Crystal  Space group  System  Functional  Remark  Result  experiment
Cu6Ni6Co23Fe  #157  -  DFT-PBEsol  -  electronic density of states near the Fermi level (within about 0.4 eV) 0.943 states/eV per atom; spin polarization around the Fermi energy -53.51 %; highest spin magnetic moment among all atomic sites 2.424 μB  -
Ba6Ge2O  P21/c  F substituting for O, 1 in 4  hybrid DFT (HSE06)  doubtful  calculated widest DOS gap near the Fermi level EF 0.293 eV; calculated HOMO-LUMO energy gap ΔEHL 0.000 eV  -
Ni7Ca3B2  #12  -  DFT (r2SCAN)  -  cell parameter a 8.838 Å; b lattice parameter 5.101 Å; unit cell dimension c 7.625 Å  -
zinc-blende GaAs  F-43m  -  hybrid DFT (HSE06)  -  calculated widest DOS gap near the Fermi level EF 1.373 eV; calculated HOMO-LUMO energy gap ΔEHL 1.373 eV  band gap 1.4 eV (300 K)
HgMgTe2  #31  -  DFT (LDA)  -  calculated bandgap 0.44 eV  -
Pd10VTa  #12  -  DFT (r2SCAN)  -  calculated bandgap 0.00 eV  -
Cr4V3  #160  (11-20) surface, 4.0 Å film  HISS  -  calculated bandgap 0.00 eV  -
CuRh3Ca2Sb4  #115  neutral antimony vacancy (site 1 of 3), 30-atom cell  DFT-PBEsol  -  electronic density of states near the Fermi level (within about 0.4 eV) 0.601 states/eV per atom  -
B2 thorium monoselenide  -  (110) surface, 10.2 Å film  hybrid DFT (HSE06)  -  electronic density of states near the Fermi level (within about 0.2 eV) 0.768 states/eV per atom  -
ScFeAl2  P4/mmm  neutral Fe vacancy, 32-atom cell  PBEsol+DMFT  -  largest paramagnetic-state d-shell local moment at long times 0.536 μB; max. d-shell μ_inst 1.711 μB  -
Al3Ni2CoZr3  #189  (10-10) surface, 17.6 Å film  MS-B86bl  -  electronic density of states near the Fermi level (within about 0.2 eV) 0.759 states/eV per atom  -
Zn8SeTe7  #156  neutral zinc vacancy (site 3 of 8), 48-atom cell, from the pure elements  DFT-PBEsol  doubtful  ΔEf 2.36 eV  -
Fe4NbZr  #216  -  mBEEF  doubtful: it includes the strain energy of another functional's geometry  ΔEf -0.13 eV/atom  -
PtNb2  -  (101)-oriented slab, about 12 Å thick, with V for the outermost Nb  hybrid DFT (HSE06)  -  electron work function 4.18 eV  -
Co3Zn2Ge2  R-3m  Pd substituting for Co (11-fold site), 1 in 12  MS-PBEl  -  electronic density of states near the Fermi level (within about 0.4 eV) 0.575 states/eV per atom  -
Mo2WNbTe8  #187  bismuth incorporated on the tellurium sublattice (site 1 of 4), 1 in 32  optB86b-vdW  doubtful: the cells may differ in a second way, such as a distortion that only some of them made, so their differences needn't come from the stated change  electronic density of states near the Fermi level (within about 0.4 eV) 0.390 states/eV per atom  -
Nb4AlC2As  P-6m2  (11-20) surface, 6.4 Å film  hybrid DFT (HSE06)  doubtful: it includes the strain energy of another functional's geometry  surface energy per unit area 2.56 J/m^2  -
Ti2PbO5  #59  (100) surface, 3.7 Å film  DFT (r2SCAN)  -  surface energy per unit area 0.62 J/m^2  -
AlY4SiNO8  #14  sulfur incorporated on the nitrogen sublattice, 1 in 4  DFT-PBEsol  -  net magnetic moment of the simulation cell (spin only) 1 μB; highest spin magnetic moment among all atomic sites 0.053 μB  -
La2AsSb  #123  (110) surface, 9.4 Å film  HISS+SOC  doubtful: this k-mesh is coarse for a metal  VBM depth below vacuum 3.92 eV  -
Al4InN4As  #82  -  hybrid DFT (HSE06)  -  volume per atom 13.2 Å³ per atom  -
Mg2GeO4  Imma  Ga substituting for Ge, 1 in 4  DFT (r2SCAN)  -  cell parameter a 5.903 Å; b lattice parameter 5.844 Å; unit cell dimension c 8.434 Å; mean dopant–neighbour distance over the 6 closest atoms 2.001 Å; relative change in mean atomic volume 0.695 %  -
Rh2Mg  #227  calcium incorporated on the magnesium sublattice, 1 in 8  DFT-PBEsol  -  electronic density of states near the Fermi level (within about 0.4 eV) 1.001 states/eV per atom  -
NiAg8  I4/mmm  -  DFT (r2SCAN)  -  electronic density of states near the Fermi level (within about 0.4 eV) 0.379 states/eV per atom  -
V3MgO4F4  #6  neutral vanadium vacancy (next to 6 O), 24-atom cell, from the pure elements  MS-B86bl  doubtful: it includes the strain energy of another functional's geometry  ΔEf 4.02 eV  -
Pt5Al3  Pbam  Pd substituting for Pt (next to 5 Al and 7 Pt), 1 in 20  DFT (r2SCAN)  -  substitution energy 0.05 eV  -
Ga2AlNAs2  P3m1  -  hybrid DFT (HSE06)  -  ΔEf -0.24 eV/atom  -
SnAgAu4  -  (010)-oriented slab, about 13 Å thick (on the ordered crystal's own axes), with Pd for the outermost Au  DFT-PBEsol  -  electron work function 4.65 eV  -
AuBi  P63/mmc  (10-10) surface, 11.9 Å film  DFT (r2SCAN)  -  electronic density of states near the Fermi level (within about 0.2 eV) 0.375 states/eV per atom  -
TiMo3S6Se2  Pmm2  -  HSE12  -  electronic density of states near the Fermi level (within about 0.4 eV) 0.172 states/eV per atom  -
orthorhombic copper germanate  -  zinc incorporated on the germanium sublattice, 1 in 8  HSE06+D3(BJ)  not the ground state  calculated widest DOS gap near the Fermi level EF 1.486 eV; calculated HOMO-LUMO energy gap ΔEHL 0.984 eV; net magnetic moment of the simulation cell (spin only) 6 μB; highest spin magnetic moment among all atomic sites 0.773 μB  undoped CuGeO3 (Pmma): optical gap 3.5 eV (roughly, at an unstated temperature, from the absorption edge)
In2Zn  #225  silver incorporated on the indium sublattice, 1 in 16  DFT (r2SCAN)  -  cell parameter a 6.507 Å; mean dopant–neighbour distance over the 4 closest atoms 2.776 Å; relative change in mean atomic volume -1.584 %  -